Compound  Symmetry  Case  Theory  Remark  Result  experimental value
MgZn2O3  P6_3mc  neutral Mg vacancy defect, calculated in a cell of 48 atoms  PBEsol  doubtful: the moment doesn't fit the electron count, so bands are partly filled on this k-mesh  theoretical widest band gap in the vicinity of the Fermi level 1.276 eV; theoretical energy gap between occupied and unoccupied states 0.000 eV  MgZn2O3 (alloy, P63mc): band gap = 3.99 eV (film, optical transmission)
MoSe2  -  V substituting for Mo in a sheet, 25% V  HSE06  -  theoretical widest band gap in the vicinity of the Fermi level 0.615 eV; net spin magnetisation per cell 0.989 Bohr magnetons; highest spin magnetic moment among all atomic sites 1.142 Bohr magnetons  -
GeSiN2O  Cm  neutral Kr interstitial, (100) biaxial strain ε = -2.25% (indexed on the ordered crystal's axes), 30 atoms per cell  HSE06@PBE  -  theoretical widest band gap in the vicinity of the Fermi level 5.223 eV; theoretical energy gap between occupied and unoccupied states 5.223 eV  -
orthorhombic barium titanium oxide  -  neutral native O interstitial, calculated in a cell of 30 atoms  HSE03  -  theoretical widest band gap in the vicinity of the Fermi level 3.542 eV; theoretical energy gap between occupied and unoccupied states 3.542 eV  undoped BaTiO3 (P4mm): band gap = 3.2 eV
GeSi5C6  P3m1  neutral Cu interstitial, calculated in a cell of 48 atoms  B3LYP  -  theoretical widest band gap in the vicinity of the Fermi level 2.772 eV; theoretical energy gap between occupied and unoccupied states 0.000 eV  -
Li2MgMn3O8  R-3m  -  r2SCANh  -  theoretical widest band gap in the vicinity of the Fermi level 3.158 eV; theoretical energy gap between occupied and unoccupied states 3.158 eV; highest spin magnetic moment among all atomic sites 2.646 Bohr magnetons  Li2MgMn3O8 (cation-ordered cubic spinel, P4332): ordered moment = 3 μB (powder, for Mn, 1.8 K, SQUID magnetisation isotherm up to 7 T)
Na3VO4 (trisodium vanadate)  I-42m  -  r2SCAN+D3(BJ)-ATM  -  theoretical widest band gap in the vicinity of the Fermi level 4.341 eV; theoretical energy gap between occupied and unoccupied states 4.341 eV  -
HfZr3O8  Pmm2  neutral O vacancy defect (site 2 of 6), calculated in a cell of 24 atoms  HSE06@PBE  -  theoretical widest band gap in the vicinity of the Fermi level 3.569 eV; theoretical energy gap between occupied and unoccupied states 1.976 eV  -
sillimanite (Al2SiO5)  -  Ge at the Si position, site fraction 1/4  mBJ  -  theoretical widest band gap in the vicinity of the Fermi level 6.791 eV; theoretical energy gap between occupied and unoccupied states 6.791 eV  undoped Al2SiO5 (Pnma): band gap = 9.1 eV (single crystal, XPS valence edge plus core-level electron energy loss onset)
Bi2Sb2SeTe5  Cm  -  HSE06  -  theoretical widest band gap in the vicinity of the Fermi level 0.435 eV; theoretical energy gap between occupied and unoccupied states 0.435 eV  -
SiGe5N8  I-4  -  r2SCAN+rVV10  -  theoretical widest band gap in the vicinity of the Fermi level 2.407 eV; theoretical energy gap between occupied and unoccupied states 2.407 eV  -
θ-aluminium oxide  -  -  PBE  -  theoretical widest band gap in the vicinity of the Fermi level 4.867 eV; theoretical energy gap between occupied and unoccupied states 4.867 eV  band gap = 7.4 eV (θ)
Ba2ZrSnO6  P4/mmm  -  LDA  -  theoretical widest band gap in the vicinity of the Fermi level 2.012 eV; theoretical energy gap between occupied and unoccupied states 2.012 eV  BaZr0.5Sn0.5O3 (alloy, Pm-3m): band gap = 4.2 eV (UV-vis diffuse reflectance at room temperature)
SnC (tin monocarbide)  P6_3mc  neutral Li interstitial, calculated in a cell of 48 atoms  PBEsol  -  theoretical widest band gap in the vicinity of the Fermi level 0.802 eV; theoretical energy gap between occupied and unoccupied states 0.000 eV  -
MgZnO2  R-3m  Al at the Zn position, site fraction 1/7  PBE  -  theoretical widest band gap in the vicinity of the Fermi level 2.340 eV; theoretical energy gap between occupied and unoccupied states 0.000 eV  MgZnO2 (alloy, P63mc): band gap = 4.5 eV (film)
GaAl2N3  P3m1  -  PBE0  -  theoretical widest band gap in the vicinity of the Fermi level 5.024 eV; theoretical energy gap between occupied and unoccupied states 5.024 eV  GaAl2N3 (alloy, P63mc): band gap = 4.87 eV (film, optical transmittance and reflectance)
gamma-aluminium hydride  -  -  PBE0  -  theoretical widest band gap in the vicinity of the Fermi level 5.032 eV; theoretical energy gap between occupied and unoccupied states 5.032 eV  AlH3 (R-3c): optical gap = 3.72 eV (powder, UV-vis diffuse reflectance absorption edge)
diamond cubic Si  Fd-3m  neutral F interstitial, 32-atom cell  LAK  -  theoretical widest band gap in the vicinity of the Fermi level 0.983 eV; theoretical energy gap between occupied and unoccupied states 0.000 eV  undoped Si (diamond structure, Fd-3m): band gap = 1.12 eV
wolframite-type manganese(II) molybdate  -  -  HSE06  doubtful  theoretical widest band gap in the vicinity of the Fermi level 1.594 eV  -
GaNbO4 (gallium orthoniobate)  Pmc2_1  -  PBEsol  -  theoretical widest band gap in the vicinity of the Fermi level 2.074 eV; theoretical energy gap between occupied and unoccupied states 2.074 eV  -
GaP (gallium(III) phosphide)  R-3m  -  PBEsol  -  theoretical widest band gap in the vicinity of the Fermi level 0.682 eV; theoretical energy gap between occupied and unoccupied states 0.682 eV  GaP (F-43m): band gap = 2.24 eV (300 K)
MgCdS2  P3m1  -  HSEsol  -  theoretical widest band gap in the vicinity of the Fermi level 2.965 eV; theoretical energy gap between occupied and unoccupied states 2.965 eV  -
InAlN2  P3m1  -  LDA  -  theoretical widest band gap in the vicinity of the Fermi level 0.570 eV; theoretical energy gap between occupied and unoccupied states 0.570 eV  Al0.5In0.5N (alloy, wurtzite, P63mc): optical gap = 2.56 eV (film, sputtered on sapphire, degenerate n-type 10^20-10^21 cm-3, Burstein-Moss shifted)
AlGa2P3  I-4m2  neutral Al vacancy defect, calculated in a cell of 30 atoms  HSE06+D3(BJ)  doubtful: the moment doesn't fit the electron count, so bands are partly filled on this k-mesh  theoretical widest band gap in the vicinity of the Fermi level 1.446 eV; theoretical energy gap between occupied and unoccupied states 0.000 eV; net spin magnetisation per cell 2.75 Bohr magnetons; highest spin magnetic moment among all atomic sites 0.256 Bohr magnetons  -